First-principles data

Calculations on Na2TiO3 (P2_1/c) with HSE yield a computed electronic band gap of 5.40 eV.

Calculations on Pd2PtAg (Cmmm) with r²SCAN yield a density ρ of 13.87 g/cm^3, an energy above the convex hull of competing phases of -8 meV/atom, a cohesive energy Ec of 4.25 eV atom⁻¹ and a DOS at the Fermi level of 1.02 per eV per atom.

With r²SCAN, we obtain for KNbMoO6 (P1) a density ρ of 3.77 g/cm^3, an energy above the convex hull of competing phases of 20 meV/atom and a cohesive energy Ec of 5.81 eV atom⁻¹.

With r²SCAN+D4, we obtain for SbOBr (C2/c) a magnetization M of 0.00 μB/atom.

Calculations on RbBa3As2H (Imm2) with r²SCAN yield a magnetization M of 0.00 μB/atom.

Calculations on Ba3HBr5 (Amm2) with r²SCAN yield an ion-clamped dielectric constant of 3.61.

With r²SCAN, we obtain for CdIn2S4 (I-4) a heat of formation of -0.78 eV atom⁻¹.

Calculations on LiHfON (P4/mmm) with a calculation of effective masses (r²SCAN on HSE06's structure, without spin-orbit coupling) yield an average effective mass of holes of 0.23 m₀, an electron effective mass for density of states calculations of 0.29 m₀, an electron effective mass in the lightest direction of 0.07 m₀, a m*e along the heaviest axis of 5.55 m₀, an interband spacing to the next-higher band at the electron band edge of 4.90 eV and a hole DOS mass of 0.64 m₀.

Calculations on SrTl5PbH (P4/nmm) with r²SCAN+rVV10 yield a magnetization M of 0.00 μB/atom.

Calculations on K4H3(OH) (Cm) with HSE yield a computed electronic band gap of 4.80 eV.

Calculations on ZrCl4 (Imma) with r²SCAN+D4 yield an average volume per atom of 27.5 A^3/atom. In experiments on ZrCl4 (P2/c), the volume is 27.82 Å³/atom (diffraction).

With r²SCAN, we obtain for hexagonal CsMgCl3 a density ρ of 3.06 g/cm^3, an energy above the convex hull of competing phases of -31 meV/atom and a cohesive energy Ec of 3.54 eV atom⁻¹. As measured, CsMgCl3 (P63/mmc) has a density of 3.07 g/cm³ (hexagonal, CsNiCl3 type, single crystal, directly measured density).

With PBEsol, quasi-harmonic to first order, we obtain for Th2Ge (I4/mcm) a direction-averaged linear CTE at 300 K from PBEsol of 7.5 10⁻⁶/K, a linear thermal expansivity α averaged from 300 K to 1000 K using the PBEsol functional of 7.7 10⁻⁶/K and a PBEsol Grüneisen parameter γ at 300 K of 1.25.

Calculations on Lu4Nb2O11 (R32) with r²SCAN yield a computed electronic band gap of 4.43 eV.

With r²SCAN, we obtain for ThMgAs2 (R-3m) a magnetization M of 0.00 μB/atom.

With the Wannier-Mott model (on r²SCAN's masses and permittivity), we obtain for beta-CsSnI3 an effective Bohr radius of the Mott-Wannier exciton of 92.2 Å and an exciton binding energy in the hydrogenic Wannier model of 0.011 eV.